compound  space group  system  theory  remark  result  experiment
NiBrCl  Pmn21, No. 31  -  a study of an altermagnet's splitting in HSE06 (with r2SCAN's k-mesh correction)  from a coarse k-mesh  average altermagnetic splitting ⟨ΔE⟩ from HSE06 0.054 eV  -
NpCl4  I41/amd, No. 141  -  r2SCAN+rVV10  -  net spin moment 0.60 μB per atom  -
MnPdF4  P2  -  r2SCAN+U  -  cell volume per atom 13.3 Å3/atom  -
La2Mn2O5  Cmcm, No. 63  -  r2SCAN+U  -  cell volume per atom 14.4 Å3/atom  -
Ti3B4  Immm, No. 71  -  DFT (PBE)  -  shear modulus 214.9 GPa; modulus of elasticity 489 GPa  -
KGeCl3  R-3, No. 148  -  r2SCAN+rVV10  -  heat of formation -1.47 eV atom⁻¹  -
CaMgSi  P-62m, No. 189  spin-unpolarized  DFT (r2SCAN)  -  shear modulus 47 GPa; modulus of elasticity 109 GPa  -
Zn2PI  I-42d  -  HSEsol  -  theoretical E_g 2.77 eV  -
Cu3Hg2S2Cl3  Imm2  -  r2SCAN+rVV10  -  heat of formation -0.45 eV atom⁻¹  -
Fe2VAl  Cmcm  -  DFT (r2SCAN)  -  cell volume per atom 11.3 Å3/atom  -
Tl3Bi2O4I3  P4/mmm  -  r2SCAN+rVV10  -  density ρ 8.59 g/cm³; energy above the lowest-energy combination of other phases 20 meV atom⁻¹; E_coh 3.30 eV atom⁻¹  -
Sr2CrRuO6  R-3, No. 148  transition: Curie  r2SCAN linear response, mean field  -  mean-field Curie temperature from linear-response theory 766 K  -
Na7Pd3Pb5  P31m, No. 157  -  DFT (r2SCAN)  -  heat of formation -0.24 eV atom⁻¹  -
Ra11VO13  P4/mmm, No. 123  -  r2SCAN+U  -  heat of formation -2.65 eV atom⁻¹  -
Rb2NiPdF6  P4/mmm, No. 123  -  r2SCAN linear response  -  spin-wave bandwidth (linear response) 266 meV; Weiss constant θ from linear-response J_ij -668 K; spin-wave velocity (linear response) 75.3 km s⁻¹  -
Ti2AlN  P63/mmc  -  DFT (r2SCAN)  -  bulk modulus B_0 168 GPa  bulk modulus = 176.3 GPa (ultrasonic pulse echo)
Sr2TaVO6  P4/mbm, No. 127  -  r2SCAN+U  -  cell volume per atom 12.4 Å3/atom  -
PdTlPb6  I4/m, No. 87  -  DFT (r2SCAN)  -  density ρ 11.10 g/cm³; energy above the lowest-energy combination of other phases 22 meV atom⁻¹; E_coh 2.96 eV atom⁻¹; Fermi-level density of states 0.48 per eV per atom  -
AuNbS2  P-6m2, No. 187  -  DFT (r2SCAN)  -  bulk modulus B_0 115 GPa  -
Sr2PdCu3  P6/mmm, No. 191  -  DFT (r2SCAN)  -  shear modulus 24.9 GPa; modulus of elasticity 65.1 GPa  -
Cs2Mg(TeO3)2  P-3m1, No. 164  -  DFT (r2SCAN)  -  electronic part of the relative permittivity at the r²SCAN level 3.17  -
NaLiInGaTe4  I-4, No. 82  -  r2SCAN+rVV10  -  cell volume per atom 33.3 Å3/atom  -
LiNi3H4  I4/mmm, No. 139  -  DFT (r2SCAN)  the magnetic order is undecided  maximum magnetic moment on an individual atom 0.18 μ_B; μ_0M 0.00 T; spin polarization ratio at the Fermi energy (absolute value) 0.0 %; energy gain of the FM state over the most stable alternative spin configuration -0.8 meV per magnetic atom  -
Co2CrTe4  C2/m, No. 12  -  DFT (r2SCAN)  -  net spin moment 0.62 μB per atom  -